Computed values

- Ba3SnAs3 (Pnma): r2SCAN+rVV10 average volume per atom 33.6 Å³ per atom
- Pd5Sn (Cmme): r²SCAN average volume per atom 15.6 Å³ per atom
- SrRh6GeAs3 (P-6m2): r²SCAN average volume per atom 15.8 Å³ per atom
- LiHAt (C2/m): r2SCAN+rVV10 average volume per atom 27.3 Å³ per atom
- MgScAlO4 (R3m): r²SCAN average volume per atom 10.8 Å³ per atom
- Ba2MnScO6 (Fm-3m): r2SCAN+U average volume per atom 13.1 Å³ per atom
- Ba3BiP (Pnma): r2SCAN+rVV10 average volume per atom 43.2 Å³ per atom
- Cs2TlCu2Cl7 (I4/mmm): r2SCAN+rVV10 average volume per atom 26.0 Å³ per atom
- TiNbZn (C2/m): r²SCAN average volume per atom 16.4 Å³ per atom
- TlPuSn2Cl8 (P-1): r2SCAN+rVV10 average volume per atom 30.4 Å³ per atom
- YIrO4 (P2_1/c): r²SCAN average volume per atom 12.1 Å³ per atom
- MnIn4SnSe8 (R3m): r2SCAN+rVV10 average volume per atom 25.9 Å³ per atom
- Li2TlAgCl6 (R3): r²SCAN average volume per atom 22.3 Å³ per atom
- Y4Pd2Ag (R-3m): r²SCAN average volume per atom 24.6 Å³ per atom
- Ba3Sr3As4P2 (P-62m): r2SCAN+rVV10 average volume per atom 32.3 Å³ per atom
- Cs2AgCdF6 (I4/mmm): r²SCAN average volume per atom 18.1 Å³ per atom
- Pd4Cu5Au (P4/mmm): r²SCAN average volume per atom 13.5 Å³ per atom
- BaLaBi2S6 (P2_1/c): r2SCAN+rVV10 average volume per atom 25.6 Å³ per atom
- MgCo2RuC (P4/mmm): r²SCAN average volume per atom 11.7 Å³ per atom
- MgPd9Al2 (P4/mmm): r²SCAN average volume per atom 14.7 Å³ per atom
- KTbSnCl6 (P-31c): r2SCAN+rVV10 average volume per atom 31.4 Å³ per atom
- Mo4O4(PO4)5 (Cc): r2SCAN+U average volume per atom 14.4 Å³ per atom
- FeNiIr2 (C2/m): r²SCAN average volume per atom 13.0 Å³ per atom
- Ce2AlTaN5 (Cmc21): r²SCAN average volume per atom 12.4 Å³ per atom
- NiPd6Ag (P4/mmm): r²SCAN average volume per atom 14.8 Å³ per atom
- TiIn (Pmma): r²SCAN average volume per atom 19.5 Å³ per atom
- NaYbAs2O7 (C2): r²SCAN average volume per atom 14.1 Å³ per atom
- C20H34N4O8Pd (P-1): r2SCAN+rVV10 average volume per atom 8.2 Å³ per atom
- MgTaRu2 (P4/mmm): r²SCAN average volume per atom 15.3 Å³ per atom
- Mg4CuZn2 (R-3m): r²SCAN average volume per atom 18.4 Å³ per atom
- C3BiH9 (P-1): r2SCAN+rVV10 average volume per atom 10.4 Å³ per atom [observed: volume = 11.32 Å³/atom (150 K, diffraction)]
- Ba6Rh2Pt (P-31m): r²SCAN average volume per atom 41.2 Å³ per atom